Hf5Mn4Ru [P4/mmm]; HSE06 (remark: doubtful: it relaxed to a cell whose proportions differ from the given one's by over 8%); average volume per atom 17.8 Å³/atom
Pt2BiSbAs2 [P21]; PBEsol; average volume per atom 20.7 Å³/atom
TiSe [P-6m2]; r²SCAN; average volume per atom 17.1 Å³/atom; vs experimental value: TiSe (P63/mmc): volume = 17.06 Å³/atom (diffraction)
CoAu5 [P4/mmm], +0.75% biaxial strain in the (001) plane; PBEsol; average volume per atom 16.0 Å³/atom
Ca2HfSe4 [P21/m]; r²SCAN; average volume per atom 28.5 Å³/atom
2H-ScCuO2 [P63/mmc], +0.75% uniaxial strain along [0001]; r²SCAN; average volume per atom 12.9 Å³/atom; vs experimental value: unstrained ScCuO2 (P63/mmc): volume = 12.79 Å³/atom (300 K, diffraction)
Ca3SiO [Pnma], -0.5% biaxial strain in the (010) plane; PBEsol; average volume per atom 20.2 Å³/atom; vs experimental value: unstrained Ca3SiO (Pnma): volume = 20.98 Å³/atom (diffraction)
Rb3TaSeTe3 [Cm], Cm order with 53% unlike pairs; HSE06; average volume per atom 42.9 Å³/atom